[AM05] ordered AlP0.5As0.5 [R3m]: directionally averaged hole effective mass (harmonic mean) = 0.283 m_0
[PET-MAD-S 1.6 (machine-learned potential)] ordered Cs0.5Na0.5Cl [R-3m], (11-20) face, 11.1 Å slab: specific surface energy = 0.2 J/m^2
[PBEsol] Mo [Im-3m], (110) surface, 19.9 Å film: calculated bandgap energy = 0.0 eV [observed: bulk Mo (Im-3m): band gap = 0 eV (a metal, no gap)]
[PBEsol] SrCu2Sb2 [P4/nmm], (100) face, 6.8 Å slab: WF = 4.1 eV
[SCAN] zinc-blende GaP [F-43m]: average volume per atom = 20 A^3/atom [observed: volume = 20.24 Å³/atom (diffraction)]
[r2SCAN] B2 NiAl [Pm-3m], (110) surface, 12.1 Å film: mean density of states in a window of roughly ±0.2 eV centred on EF = 0.461 states/eV per atom
[PBE+D3] Hg2AsI [R3m], (11-20) face, 6.8 Å slab: VBM depth below vacuum = 5.4 eV
[PBE+D3(BJ)] bismuth trisulfide, atomically thin sheet: CBM depth below vacuum = 5.2 eV
[PBE+D3(BJ)] molybdenite (molybdenum(IV) sulfide) [P6_3/mmc], neutral V(S) center, Mo-rich case, periodic cell with 24 atoms: formation energy E_f = 1.8 eV
[r2SCAN] β-HGaO2 [Pmn21], Mg substituting for Ga, 1 in 8: substitution energy = 0.5 eV
[SevenNet-0 (machine-learned potential)] ZrOs2 [P6_3/mmc], neutral V(Zr) center, Os-rich case, periodic cell with 36 atoms: formation energy E_f = 2.6 eV
[PBE] 4H-carborundum [P6_3mc], P(C) center (site 1 of 2), 1-in-16 replacement: a-axis lattice constant = 3.137 angstrom, unit-cell edge length c = 10.28 angstrom, average nearest-neighbor distance at the 4-coordinate dopant site = 2.182 angstrom, change in average atomic volume = 3.738 %
[r2SCAN+rVV10] Ag4In2SnSb [Pmm2], neutral Sn vacancy, 32-atom cell: mean density of states in a window of roughly ±0.4 eV centred on EF = 0.350 states/eV per atom
[PET-OMat-S (machine-learned potential)] ScVAl2Sb2 [F222]: average volume per atom = 20 A^3/atom
[PBE] ordered Mg0.25Zn0.75O [Cm], (010) face, 6.6 Å slab: specific surface energy = 1.0 J/m^2
[PBEsol] NaAgPtH4 [I-4m2]: ρ_calc = 7.001 g/cm³, avg. NN distance rNN = 1.859 angstrom, a-axis lattice constant = 5.022 angstrom, unit-cell edge length c = 6.206 angstrom, average distance d_avg from Na to the 8 nearest atoms = 2.361 angstrom, average distance d_avg from Ag to the 8 nearest atoms = 2.361 angstrom